Calculations on cubic LaAlO3 (Pm-3m) with DFT-PBEsol (remark: doubtful) yield a hole effective mass (harmonic mean over directions) of 0.883 m_e. With optB88-vdW, we obtain for tetragonal zirconium dioxide (remark: doubtful) a hole effective mass (harmonic mean over directions) of 1.526 m_e. Calculations on Mg4HfSiO8 (F-43m) with MACE-MPA-0+D3(BJ) (machine-learned potential) yield a lowest optical phonon frequency at Γ (imaginary shown as negative) of 145.1 cm-1. Calculations on orthorhombic Al3 Ga1 In1 P5 (Imm2) with PBE+D4 yield a hole effective mass (harmonic mean over directions) of 0.319 m_e. Calculations on monoclinic Cu3 Ga2 O6 Sc1 (C2/m) with DFT-PBEsol yield a calculated E_gap of 1.47 eV. With PET-OMAD-S (machine-learned potential), we obtain for orthorhombic C3 Nb1 Si1 Ta3 (Immm) a bulk modulus of 245 GPa. Calculations on triclinic As1 Nb2 O8 Sb1 (P1) with PET-OMat-S (machine-learned potential) yield a bulk modulus of 61 GPa. With PBE+D3(BJ), we obtain for rhombohedral As1 Au1 Br1 Sb1 (R3m) a hole effective mass (harmonic mean over directions) of 0.560 m_e. Calculations on beta-tin (-0.8% strain applied along the [110] axis) with DFT-PBEsol yield a volume per atom of 27.3 Å³/atom. As measured, unstrained Sn (I41/amd) has a volume of 27.06 Å³/atom (298 K, diffraction). Calculations on hexagonal N3 Nb1 Ta2 (P-6) with DFT-PBE (remark: doubtful) yield a density of states within about 0.2 eV of the Fermi energy of 0.108 states/eV per atom. Calculations on tetragonal Cd4 O8 Si1 Sn1 (I-4) (+1.5% axial strain along [001] at fixed cross-section) with DFT-PBEsol yield a strain energy of -0.083 meV per atom and a uniaxial stress σ (positive in tension) of 1.316 GPa. With DFT-PBE, we obtain for Ru2FeNi (C2/m) (+2.4% biaxial strain in the (001) plane, other dimensions held) a density of states within about 0.2 eV of the Fermi energy of 1.214 states/eV per atom, a Fermi-surface average of vF of 3.412 10⁵ m/s, a near-EF spin polarization of -5.75 % and a largest atomic spin magnetic moment of 2.341 μ_B.